Calculated properties

DFT-PBEsol run on hexagonal Li₆NSb (P-6m2) finished: density of states within about 0.2 eV of the Fermi level = 0.035 states/eV per atom
DFT-PBEsol run on tetragonal NbO₅W (I4mm), pressurized to 6 GPa finished: density of states within about 0.2 eV of the Fermi level = 0.258 states/eV per atom
DFT-PBEsol run on orthorhombic MoS₄Sn (Cmmm), using the VSnS₄ cell parameters finished: density of states within about 0.2 eV of the Fermi level = 0.543 states/eV per atom, spin polarisation near the Fermi level = 4.38 %, largest spin moment on one atom = 0.675 μB
DFT-r2SCAN run on orthorhombic NbScSi (Fmmm), sheared by +0.75% between the [001] and [010] axes finished: density of states within about 0.2 eV of the Fermi level = 0.467 states/eV per atom, energy relative to the unstrained cell = 0.240 meV/atom, shear stress = 0.589 GPa
DFT-PBEsol run on face-centered cubic Ti finished: density of states within about 0.2 eV of the Fermi level = 1.653 states/eV per atom, mean Fermi velocity = 3.555 10⁵ m/s, shear modulus (Hill average) = 36.85 GPa, Young's modulus (Hill average) = 99.79 GPa, energy relative to the hcp structure = 56.48 meV/atom, Poisson's ratio (Hill average) = 0.354 [experimental value: Ti (P63/mmc): shear modulus 43.4 GPa (single crystal, Hill average of measured single-crystal constants), Poisson's ratio 0.345 (polycrystal); Ti (hcp, P63/mmc): Young's modulus 116 GPa]
r2SCAN+rVV10 run on monoclinic Si₄Ti₃V (Pm), using the HfTi₃Si₄ cell parameters finished: density of states within about 0.2 eV of the Fermi level = 0.547 states/eV per atom
DFT (LDA) run on CdGe2SiTe5 (P3m1), -1.6% biaxial strain in the (0001) plane finished: density of states within about 0.2 eV of the Fermi level = 0.561 states/eV per atom, mean in-plane stress, positive in tension = -0.488 GPa
optB88-vdW run on trigonal MoReS₂Se₂ (P3m1), pressurized to 4.5 GPa finished: density of states within about 0.2 eV of the Fermi level = 0.508 states/eV per atom
MS2 run on LiRuIn2 (Fm-3m) finished: density of states within about 0.2 eV of the Fermi level = 0.524 states/eV per atom, mean Fermi velocity = 6.212 10⁵ m/s
r2SCAN+rVV10 run on monoclinic GeSSe (P2₁/m) (remark: doubtful) finished: density of states within about 0.2 eV of the Fermi level = 0.058 states/eV per atom
DFT-r2SCAN run on cubic CoNiSi (F-43m), using the PtNiSi cell parameters finished: density of states within about 0.2 eV of the Fermi level = 1.039 states/eV per atom, mean Fermi velocity = 3.158 10⁵ m/s, spin polarisation near the Fermi level = -58.60 %, largest spin moment on one atom = 1.978 μB
LAK run on tetragonal AsLi (P4/mmm) finished: density of states within about 0.2 eV of the Fermi level = 0.222 states/eV per atom, Drude plasma energy (mean over directions) = 9.191 eV, Drude plasma energy (in the basal plane) = 10.90 eV, Drude plasma energy (along c) = 3.998 eV, resistivity times mean free path, ρλ (mean over directions) = 9.270 10⁻¹⁶ Ω m², resistivity times mean free path, ρλ (in the basal plane) = 6.884 10⁻¹⁶ Ω m²